DFT results

MoLa₆S₁₂ (R-3, no. 148) was studied in DFT (PBEsol), where its elastic constant C13 equals 39.35 GPa, its elastic constant C33 equals 78.82 GPa, its elastic constant C44 equals 24.24 GPa, its ν_H equals 0.329, its longitudinal acoustic velocity (polycrystalline average) equals 4.472 km s⁻¹ and its isotropic aggregate V_S equals 2.260 km s⁻¹.

Within r2SCAN meta-GGA, IrEuGe₂ (R-3m, no. 166) is found to have a ΔH_f of -0.71 eV per atom.

Ir₃Si (P4/mmm, no. 123) was studied in DFT-LDA, where its density of states within about 0.2 eV of the Fermi energy equals 1.155 states/eV per atom and its average electron speed at the Fermi level equals 3.588 10⁵ m/s.

Within DFT (PBEsol), InScYMg (F-43m, no. 216) is found to have a K_0 of 61 GPa.

Within EAM (force field), Ti5MoCo4 (P4/mmm) (-0.75% biaxial strain in the (110) plane) (remark: without LO-TO splitting) is found to have a maximum zone-center phonon frequency (no LO-TO splitting) of 281 cm^-1.

Within DFT (PBEsol), VCu2 (Immm) is found to have a density of states within about 0.2 eV of the Fermi energy of 0.679 states/eV per atom, an average electron speed at the Fermi level of 2.599 10⁵ m/s, an isotropic shear modulus μ (Hill approximation) of 53.00 GPa, an E_Hill of 145.2 GPa, an isotropically averaged Drude plasma energy of 3.950 eV and a direction-averaged ρλ of 13.70 10⁻¹⁶ Ω m².

Sn₂HfS₄Se₂ (Cm, no. 8) ((001) biaxial strain, ε_∥ = +2.4%, ε_⊥ = 0) was studied in optB88-vdW, where its calculated bandgap energy equals 0.38 eV.

Ga₂Fe₂YC (P4/mmm, no. 123) was studied in MACE-MPA-0 (machine-learned potential), where its atomic volume equals 13.9 Å^3/atom.

Experimentally, NiZr2 (I4/mcm) has a volume of 18.32 Å³/atom (diffraction). CuAl2-type NiZr₂ was studied in DFT (PBEsol), where its atomic volume equals 17.7 Å^3/atom.

SnSc₂Se (R-3m, no. 166) was studied in DFT (PBEsol), where its density of states within about 0.2 eV of the Fermi energy equals 0.705 states/eV per atom, its average electron speed at the Fermi level equals 3.146 10⁵ m/s, its isotropically averaged Drude plasma energy equals 3.237 eV, its ω_p (basal plane) equals 3.526 eV, its unscreened plasma frequency along c equals 2.564 eV and its direction-averaged ρλ equals 17.84 10⁻¹⁶ Ω m².

Within DFT (PBEsol), HfSiC₂ (P3m1, no. 156) is found to have an ε(0) of 17.9.

Mo₇Ta (Cmmm, no. 65) was studied in EAM (force field), where its K_0 equals 258 GPa.